Simulation summary

Compound, Symmetry, System, Method, Remark, Result, experiment
Li7BiO6, R3, "F substituting for O (5-fold site), 1 in 12", PBE, -, net spin moment of the cell 0.994 μB; largest spin moment on one atom 0.177 μB, -
titanium orthosilicate, #216, -, PBEsol, -, elastic Debye temperature 456.3 K, -
NaLiCoAlO₄, #8, -, PBEsol0, -, calculated band gap 5.13 eV, -
WZrSi₂, -, "(010) film, film thickness ~10 Å, plane indexed on the ordered lattice", revPBE, -, density of states within about 0.2 eV of the Fermi level 0.674 states/eV per atom, -
AgCoO2, R-3m, "(11-20) surface, 5.7 Å film", r2SCAN, -, calculated band gap 0.57 eV, -
body-centered cubic tungsten (111), -, 3.6 Å thin film, PBE, -, work function 4.25 eV, "work function = 4.3 eV (single crystal, (111) face, thermionic emission)"
InTe, Fm-3m, -, PBE+SOC, -, density of states within about 0.2 eV of the Fermi level 0.461 states/eV per atom, -
TiMoN2, P3m1, -, WC, doubtful, largest spin moment on one atom 0.195 μB, -
Ni, -, "(0001) film, about 8 Å thick", PBE, -, net magnetic moment 0.66 μB per atom, -
ordered inverse spinel magnesium orthotitanate, -, "N dopant on an O site (NO) (next to 3 Mg and 1 Ti), on 1 of 16 sublattice sites", LDA, -, lattice constant a 5.940 Å; lattice constant c 8.322 Å; mean distance from the doped site to its 4 nearest neighbours 2.055 Å; change in volume per atom 0.907 %, -
PdSn₄, #68, -, revPBE, -, formation energy -0.17 eV per atom, "formation enthalpy = -135 kJ/mol, or -0.2798 eV/atom"
SnSi3O8, C2/m, -, SevenNet-0 (machine-learned potential), -, volume 9.1 Å³ per atom, -
BaNi₂As₂ (001), #12, 3.9 Å thin film, PBEsol, -, mean distance to the nearest neighbour 2.430 Å; distance between the film's outermost nuclei 2.832 Å; shortest distance between two atoms 2.262 Å, -
InGaAl₄N₆, #8, "neutral N vacancy (VN) (site 3 of 6), relative to the pure elements, supercell of 36 atoms", PBE, -, formation energy 4.85 eV, -
Pt₃PdGe₂Si₂, #6, "Ga dopant on a Si site (GaSi) (8-fold site), on 1 of 8 sublattice sites", SevenNet-l3i5 (machine-learned potential), -, substitution energy -0.04 eV, -
Sr₂Ca₂Bi₂O (100), #44, 12.0 Å thin film, PBE+D3, doubtful: it includes the strain energy of another functional's geometry, surface energy 1.01 J/m², -
YAl₂Si₂ (11-20), #164, 8.4 Å thin film, r2SCAN+SOC, doubtful, density of states at the Fermi level 0.575 states/eV per atom, -
Hf₅C₄N, #166, -, r2SCAN, -, lattice constant a 3.265 Å; lattice constant c 39.90 Å, -
hexagonal lanthana, -, -, HSE06, -, calculated widest gap near the Fermi level 5.270 eV; calculated gap between filled and empty levels 5.270 eV, band gap = 6.0 eV
orthorhombic nickel monosilicide (100), #62, 5.0 Å thin film, LDA, -, density of states within about 0.2 eV of the Fermi level 0.704 states/eV per atom, -
ordered Sn₀.₂₅Si₀.₇₅C (11-20), #156, 8.0 Å thin film, PBEsol, -, surface energy 2.19 J/m², -
stannous oxide, #31, -, PBE+D3(BJ), -, lattice constant a 3.362 Å; lattice constant b 5.740 Å; density 6.044 g/cm³; mean distance to the nearest neighbour 2.158 Å; mean spacing of the layers 5.740 Å, "SnO (tetragonal, P4/nmm): density = 6.446 g/cm³"
BaPbHf2O6, Pmm2, "neutral Ba interstitial, 30-atom cell, from the pure elements", r2SCAN, doubtful: it includes the strain energy of another functional's geometry, formation energy 1.61 eV, -
Rb₂LiRhCl₆ (10-10), #164, 6.0 Å thin film, PET-MAD-S 1.6 (machine-learned potential), -, surface energy 0.16 J/m², -